[r²SCAN] Sn3Sc2 [No. 71]: density of states within about 0.2 eV of the Fermi energy = 0.528 states/eV per atom
[AM05] MnPt3 [P63/mmc]: density of states within about 0.2 eV of the Fermi energy = 1.002 states/eV per atom, spin polarisation of the electronic states near the Fermi level = 17.47 %, maximum local spin moment = 3.643 μB; vs experimental value: MnPt3 (Cu3Au type, Pm-3m): ordered moment 3.6 μB (for Mn, 77 K, atomically ordered)
[r²SCAN] BiNi3 [No. 139]: lattice parameter a = 3.813 Å, length of lattice vector c = 7.456 Å, ρ_calc = 11.80 g/cm³, mean nearest-neighbour distance = 2.666 Å
[r²SCAN] Nb5LaK2O15 [No. 127], under biaxial strain of -3.6% in the (001) plane: volume per atom = 12.8 Å3/atom
[PBE+U] AlNi7Gd2P3 [No. 119]: lattice parameter a = 3.899 Å, length of lattice vector c = 24.00 Å
[PBEsol] K2H4CoSe2O10 [No. 2]: heat of formation = -1.14 eV atom⁻¹
[MACE-MPA-0 (machine-learned potential)] B2 PdAl [Pm-3m], -1% uniaxial strain along [111]: volume per atom = 14.3 Å3/atom
[r²SCAN] ZnB2GeO6 [R-3]: electron band mass = 0.60 m_e
[TM] Pb4SSe2Te [I-42m]: theoretical min. direct gap = 0.764 eV
[TASK] P4SeO7 [No. 2], at p = 8 GPa (remark: doubtful): orientationally averaged effective hole mass (harmonic average) = 1.592 m_e
[r2SCAN+D3(BJ)] MgAs4Se8 [No. 12] (remark: doubtful: the cells may differ in a second way, such as a distortion that only some of them made, so their differences needn't come from the stated change): heat of formation = -0.17 eV atom⁻¹
[OFR2] CrScB4 [No. 65]: volume per atom = 8.9 Å3/atom
[HSE06] Fe2RuSr3Se9 [No. 164] (remark: doubtful): total magnetic moment per atom = 0.37 Bohr magnetons per atom
[r²SCAN] SrO (strontium monoxide) [No. 194], under biaxial strain of -1% in the (11-20) plane (remark: doubtful): electron band mass = 0.72 m_e; vs experimental value: unstrained SrO (Fm-3m): electron mass 0.77 m_e (polaron, Hall mobility)
[r2SCAN+D3(BJ)] SbO2IF8 [No. 14]: theoretical min. direct gap = 3.421 eV
[PBEsol+SOC] Ca3Mn2O7 [I4/mmm] (remark: not the ground state): density of states within about 0.4 eV of the Fermi energy = 0.356 states/eV per atom, maximum local spin moment = 2.563 μB, maximum absolute site-resolved orbital moment m_orb = 0.030 μB
[mBJ] TaLaSr2O6 [No. 148], lattice parameters set to Ca2LaTaO6 values: theoretical min. direct gap = 5.546 eV
[evGW0@r2SCAN] Pb2Sn2SSe3 [No. 156]: theoretical electronic band gap = 1.25 eV
[Stillinger-Weber (force field)] Hg2Cd2SSe3 [No. 160]: bulk modulus B = 54 GPa
[LDA] Zr2FeIn3 [P63/mmc], on the lattice of Zr2FeAl3: density of states within about 0.4 eV of the Fermi energy = 0.835 states/eV per atom
[PET-OMat-S (machine-learned potential)] AlVIr2 [No. 225]: volume per atom = 14.1 Å3/atom
[MACE-MPA-0 (machine-learned potential)] Zr4RhCo3 [P4/mmm]: bulk modulus B = 132 GPa
[HISS] PbSnV6 [No. 200]: lowest zone-centre optic mode frequency (negative when imaginary) = 80.68 1/cm
[PET-OMAD-S (machine-learned potential)] Al2GaP2As [I4mm]: heat of formation = -0.22 eV atom⁻¹
[PBEsol] InV4C2As [No. 187]: density of states within about 0.2 eV of the Fermi energy = 0.619 states/eV per atom, VRH shear modulus G = 119.5 GPa, Young's modulus E in the Hill approximation = 296.2 GPa, C11 = 331.5 GPa, C12 = 99.00 GPa, C13 = 131.1 GPa
[LAK] BiBa2KO5 [No. 71]: electron band mass = 0.74 m_e
[r²SCAN] Cu5V [No. 65], lattice parameters set to VNi5 values: mean nearest-neighbour distance = 2.447 Å, Cu-site bond length averaged over the 12 nearest neighbours = 2.474 Å
[r²SCAN] Bi2Ba [No. 12] (remark: doubtful): density of states within about 0.2 eV of the Fermi energy = 0.392 states/eV per atom
[r²SCAN] MnBa2TeO6 [No. 225] (remark: doubtful: two programs disagree under PBEsol): Te-site bond length averaged over the 6 nearest neighbours = 1.942 Å
[HSE06] Cr3C2 (trichromium dicarbide) [No. 63]: volume per atom = 8.6 Å3/atom; vs experimental value: Cr3C2 (Pnma): volume 8.98 Å³/atom (diffraction)
[HISS] MnSrGe [No. 129]: total magnetic moment per atom = 1.37 Bohr magnetons per atom
[r²SCAN] Mo12IrPt3 [Fm-3]: volume per atom = 15.5 Å3/atom